Computed values

ordered Ga1.5Al0.5O3 (No. 146), -1.5% biaxial strain in the (0001) plane by PBE -> theoretical energy band gap 3.21 eV [measured: Ga1.5Al0.5O3 (alloy, monoclinic beta, C2/m): band gap = 5.15 eV (film, XPS energy loss onset)]
TiWN2 (P-6m2) by PBEsol -> E_f -1.11 eV atom⁻¹
ordered Cd0.5Zn0.5S (No. 115), at 3 GPa by PBEsol -> change in cell volume -3.880 %
Si6C5Ge (No. 156), at 1.5 GPa by LDA -> theoretical energy band gap 0.00 eV
HfZrCN (No. 11), +3.38% shear strain between [100] and [010] by PBEsol -> theoretical energy band gap 0.00 eV
ZrTa2C3 (No. 12) by LDA (remark: doubtful: it includes the strain energy of another functional's geometry) -> energy relative to the ordered Immm structure -9.169 meV per atom
HfSnO4 (No. 11), -0.5% biaxial strain in the (010) plane by PBEsol -> mean atomic volume 11.5 Å3/atom
Pb2SbVO6 (Pmm2), +0.5% uniaxial strain along [010] by SevenNet-0 (machine-learned potential) -> energy relative to the unstrained structure 0.168 meV per atom, uniaxial stress σ (positive in tension) 0.833 GPa
LiCaGaAs2 (No. 156), -2.4% biaxial strain in the (0001) plane by PBE -> mean atomic volume 21.2 Å3/atom
La2GaScO6 (P4/mmm), on the lattice of La2GaAlO6 by LDA -> mean nearest-neighbour distance 2.027 Å, mean Sc-site bond distance (CN = 6) 1.916 Å
ordered W0.5Mo0.5Se2 (No. 187) by GFN1-xTB (tight binding) -> mean atomic volume 19.3 Å3/atom
MnFePd (I4mm), +1.2% shear strain between [001] and [100] by PBE -> magnetic moment 0.00 μB per atom
LiAgTa2O6 (No. 146), -0.5% biaxial strain in the (0001) plane by PBE -> average electron effective mass 0.87 m₀
ScCo4Si (No. 187) by PBE -> a-axis length 4.888 Å, unit cell dimension c 3.780 Å, theoretical density 6.555 g/cm³, mean nearest-neighbour distance 2.436 Å, d_min(Co–first shell) 2.359 Å, largest Co–ligand distance in the first coordination shell 2.444 Å
ordered CdSe0.2Te0.8 (No. 160) by PBEsol -> E_f -0.40 eV atom⁻¹
Sb2O3 (Pccn), +4.5% biaxial strain in the (001) plane by PBEsol -> mean atomic volume 17.6 Å3/atom [measured: unstrained Sb2O3 (Pccn): volume = 16.56 Å³/atom (diffraction)]
InGaSb2 (P3m1) by MACE-MPA-0 (machine-learned potential) -> softest optical mode frequency at q = 0 (negative if unstable) 42.86 1/cm
CaAs2O6 (No. 162) by HSE06@PBE -> theoretical minimum direct energy gap 5.321 eV
MgPbZnS3 (No. 156) by PET-MAD-S 1.6 (machine-learned potential) -> G_Hill 14.40 GPa, Hill-averaged Young's modulus 40.59 GPa, elastic constant C11 99.51 GPa, elastic constant C12 69.17 GPa, elastic constant C13 49.50 GPa, elastic constant C33 140.6 GPa
AlZrN2 (No. 166) by PBEsol -> mean atomic volume 10.1 Å3/atom
PTeSbSe2, two-dimensional crystal by r2SCAN -> theoretical energy band gap 0.20 eV
hexagonal GST-225 (No. 164) by LDA -> mean atomic volume 28.8 Å3/atom
ordered AgInSe0.5Te1.5 (No. 5), +1.2% biaxial strain in the (001) plane by PBEsol -> energy relative to the unstrained structure 1.395 meV per atom, avg. in-plane stress (+ = tension) 0.637 GPa
Fe2MnNi2 (No. 166) by PBEsol (remark: doubtful) -> N(E) within ~0.2 eV of EF 1.259 states/eV per atom, spin polarization ratio near the Fermi energy -22.17 %, maximum local spin moment 1.332 μB